According to r2SCAN0, diiron arsenide (space group P4/nmm) has a unit-cell parameter a of 3.685 Å and a c-axis lattice parameter of 6.522 Å. Measurements on it find a = 3.63, c = 5.97 Å (Cu2Sb type). At the r²SCAN level, cobalt(II) bromide (space group P-3m1) shows a unit-cell parameter a of 3.745 Å and a c-axis lattice parameter of 6.389 Å. Experiment gives CoBr2 (P-3m1) a = 3.69 Å. At the vdW-DF-cx level, intermetallic LuAg2 (space group I4/mmm) shows a unit-cell parameter a of 3.606 Å and a c-axis lattice parameter of 9.037 Å. In the lab, it shows a = 3.628, c = 9.113 Å (MoSi2 type). At the AM05 level, strontiofluorite (strontium fluoride) shows a unit-cell parameter a of 5.795 Å. When it is measured, a = 5.78 Å. According to vdW-DF-cx, C-type lanthanum oxide has a unit-cell parameter a of 11.304 Å. When La2O3 (Ia-3) is measured, a = 11.327 Å (cubic). At the HSEsol level, CaTa2O6 (space group Pnma) shows a unit-cell parameter a of 11.014 Å, a b-axis lattice constant of 7.455 Å and a c-axis lattice parameter of 5.324 Å. Measurements on it find a = 11.068, b = 7.505, c = 5.378 Å (diffraction, on the paper's own axes). At the B3LYP level, perovskite YTiO3 (space group Pnma) shows a unit-cell parameter a of 5.727 Å, a b-axis lattice constant of 7.693 Å and a c-axis lattice parameter of 5.371 Å. In the lab, it shows a = 5.679 Å (293 K, diffraction, on the paper's own axes). At the HSE06+D3 level, Ba6SbB3S12 (space group P21/c) shows a unit-cell parameter a of 12.740 Å, a b-axis lattice constant of 20.824 Å, a c-axis lattice parameter of 8.232 Å and a lattice parameter β of 101.40 °. According to BLYP, triclinic CuWO4 (space group P-1) has a unit-cell parameter a of 5.062 Å, a b-axis lattice constant of 4.980 Å, a c-axis lattice parameter of 6.385 Å, a lattice angle α of 85.14 °, a lattice parameter β of 75.23 ° and an interaxial angle gamma of 83.32 °. Experimentally, it has a = 4.709, b = 5.845, c = 4.884 Å (triclinic cuproscheelite, powder x-ray diffraction, on the paper's own axes). At the MS2 level, calcite-type vanadium borate (space group R-3c) shows a unit-cell parameter a of 4.633 Å and a c-axis lattice parameter of 14.473 Å. As measured, it has a = 4.573, c = 14.32 Å (diffraction). At the r²SCAN level, CuAl2-type dimanganese boride shows a unit-cell parameter a of 5.097 Å and a c-axis lattice parameter of 4.229 Å. In experiments on it, a = 5.15, c = 4.21 Å (CuAl2 type (C16)). According to vdW-DF3-opt2, tetragonal titanium beryllide has a unit-cell parameter a of 7.298 Å and a c-axis lattice parameter of 4.125 Å. As measured, it has a = 7.376, c = 4.2 Å (powder, 303 K, X-ray diffraction). According to PBE+D3, copper(I) fluoride (space group F-43m) has a unit-cell parameter a of 4.824 Å. According to OFR2, chalcopyrite zinc germanium phosphide (space group I-42d) has a unit-cell parameter a of 5.426 Å and a c-axis lattice parameter of 10.695 Å. Measurements on it find a = 5.465, c = 10.708 Å (chalcopyrite, single crystal). At the vdW-DF3-opt2 level, monazite neodymium phosphate shows a unit-cell parameter a of 6.411 Å, a b-axis lattice constant of 6.974 Å, a c-axis lattice parameter of 8.146 Å and a lattice parameter β of 126.30 °. As measured, it has b = 6.95 Å (diffraction, on the paper's own axes). According to PBE+D3, vacancy-ordered double perovskite Rb2TeBr6 (space group Fm-3m) has a unit-cell parameter a of 10.781 Å. When it is measured, a = 10.713 Å (X-ray diffraction). According to B3LYP, B2 TiOs has a unit-cell parameter a of 3.105 Å. Measurements on it find a = 3.07 Å (diffraction). According to optB86b-vdW, A15-type V3Ge has a unit-cell parameter a of 4.727 Å. In experiments on it, a = 4.769 Å (beta-W type (A15), X-ray diffraction). At the LDA level, rhodium silicide (space group P21/c) shows a unit-cell parameter a of 4.539 Å, a b-axis lattice constant of 4.538 Å, a c-axis lattice parameter of 5.508 Å and a lattice parameter β of 115.85 °. Experimentally, RhSi (P21/c) has a = 4.589, b = 4.573, c = 5.524 Å (powder, on the paper's own axes). According to r2SCAN0, rubidium copper titanium sulfide (Rb2Cu2TiS4) (space group P42/mcm) has a unit-cell parameter a of 5.620 Å and a c-axis lattice parameter of 13.236 Å. In experiments on it, a = 5.605, c = 13.154 Å (153 K, diffraction). At the r2SCAN0 level, barium tetratitanate (space group Pmmn) shows a unit-cell parameter a of 3.763 Å, a b-axis lattice constant of 14.491 Å and a c-axis lattice parameter of 6.275 Å. Experiment gives it a = 3.794, b = 14.527, c = 6.293 Å (on the paper's own axes). At the rev-vdW-DF2 level, rock-salt potassium fluoride shows a unit-cell parameter a of 5.335 Å. In experiments on it, a = 5.347 Å (298 K). According to r2SCAN0, niobium has a unit-cell parameter a of 3.299 Å. When Nb (Im-3m) is measured, a = 3.307 Å (bcc). At the r2SCANh level, aragonite CaCO3 (space group Pnma) shows a unit-cell parameter a of 5.689 Å, a b-axis lattice constant of 4.946 Å and a c-axis lattice parameter of 7.935 Å. Measurements on it find a = 5.739, b = 4.962, c = 7.971 Å (diffraction, on the paper's own axes). At the rev-vdW-DF2 level, Heusler Ni2VSn (space group Fm-3m) shows a unit-cell parameter a of 6.015 Å. In the lab, it shows a = 6.04 Å (L2_1). According to LDA, sodium ytterbium sulfide (NaYbS2) (space group R-3m) has a unit-cell parameter a of 3.833 Å and a c-axis lattice parameter of 19.345 Å. Measurements on NaYbS2 (R-3m) find a = 3.904 Å (tabulated as the in-plane octahedron edge). At the RPBE level, Heusler Rh2CuSn shows a unit-cell parameter a of 6.262 Å. Experiment gives Rh2CuSn (Fm-3m) a = 6.146 Å (Heusler). According to B3LYP, cesium tellurium iodide (space group Fm-3m) has a unit-cell parameter a of 12.393 Å. Experiment gives it a = 11.72 Å (cubic). At the HSEsol level, tongbaite (chrome carbide) shows a unit-cell parameter a of 5.573 Å, a b-axis lattice constant of 2.758 Å and a c-axis lattice parameter of 11.573 Å. Experimentally, it has a = 5.53 Å (oP20, on the paper's own axes). According to RPBE, C1b MnPtSn has a unit-cell parameter a of 6.279 Å. Experiment gives it a = 6.25 Å (cubic half-Heusler, 300 K, powder XRD). At the LAK level, Pd2ZrSn (space group Fm-3m) shows a unit-cell parameter a of 6.716 Å. Experimentally, it has a = 6.561 Å (cubic MnCu2Al-type full Heusler, 300 K, powder XRD). At the vdW-DF3-opt2 level, Au (space group Fm-3m) shows a unit-cell parameter a of 4.122 Å. When it is measured, a = 4.08 Å (fcc).